First-principles data

When Ti2IrGe2 in No. 128 is calculated with SOGGA (remark: doubtful: it includes the strain energy of another functional's geometry), the formation energy from the elements is -0.7 eV per atom. When B substituting for Ge (site 2 of 3) in Ge3Zr2TiO9 in P3 (1 in 9) is calculated with DFT (r2SCAN), the M_tot per cell is 1 Bohr magnetons and the max. atomic spin moment m_s is 0.232 Bohr magnetons. When SrTeV2O8 in C2/m is calculated with SCAN+rVV10 (remark: doubtful: the cell may not be fully relaxed), the average volume per atom is 15 Å³ per atom. Experiment gives SrTeV2O8 (P-1) a volume of 14.86 Å³/atom (293 K, diffraction). We ran optPBE-vdW on a neutral interstitial lithium atom in Ba2ScBiO6 in No. 148 (30 atoms/cell) (remark: doubtful: the moment doesn't fit the electron count, so bands are partly filled on this k-mesh) and found that its M_tot per cell is 0.650 Bohr magnetons and its max. atomic spin moment m_s is 0.135 Bohr magnetons. When a (101) film of Y3Rh2Sn (about 10 Å thick (on the ordered crystal's own axes), with Pt for the outermost Rh) is calculated with DFT (LDA), the electron work function is 3.9 eV. We ran DFT (r2SCAN) on Si substituting for C in Hf4GeC2P in P-6m2 (1 in 8) and found that its substitution energy E_sub is 2.7 eV. We ran DFT (PBEsol) on yttrium on the strontium site in Sr2PtNSb in No. 123 (on 1 of 12 sublattice sites) and found that its substitution energy E_sub is -0.1 eV. When the (110) surface of Mn2Sn3O8 in C2/m (10.5 Å film) is calculated with DFT (r2SCAN), the surface energy γ is 1.2 J m⁻².